DFT (LDA) gives Cu2Sb-type dimanganese antimonide a lattice constant a of 3.833 Å and a lattice constant c of 5.848 Å. Experiment gives it a = 4.09, c = 6.57 Å (C38 type).
rVV10 predicts that tetragonal Rh2TiSn (I4/mmm) has a lattice constant a of 4.172 Å and a lattice constant c of 7.439 Å.
DFT-HSE06 predicts that β-silver iodide has a lattice constant a of 4.681 Å and a lattice constant c of 7.645 Å. As measured, it has a = 4.593 Å (β, wurtzite, 298 K).
vdW-DF3-opt2 gives Ni3Si (Pm-3m) a lattice constant a of 3.487 Å. Experimentally, it has a = 3.504 Å.
BLYP predicts that tetragonal Sr2CuO2Br2 (I4/mmm) (remark: it relaxed far from the starting structure) has a lattice constant a of 4.040 Å and a lattice constant c of 28.062 Å. Measurements on it find a = 3.991, c = 17.136 Å (single crystal, single-crystal X-ray diffraction).
DFT-PBEsol predicts that cubic Pd2ZrGa (Fm-3m) has a lattice constant a of 6.370 Å. In experiments on it, a = 6.375 Å (polycrystal, powder XRD).
PBE0 predicts that hexagonal Fe2Mo3O8 (P6_3mc) has a lattice constant a of 5.743 Å and a lattice constant c of 10.137 Å. In experiments on it, a = 5.78, c = 10.061 Å (hexagonal polar, 275 K, neutron powder diffraction).
BLYP predicts that orthorhombic potassium ferrite (Pbca) has a lattice constant a of 5.757 Å, a lattice constant b of 11.498 Å and a lattice constant c of 16.040 Å. As measured, it has a = 5.577, b = 11.227, c = 15.89 Å (diffraction, on the paper's own axes).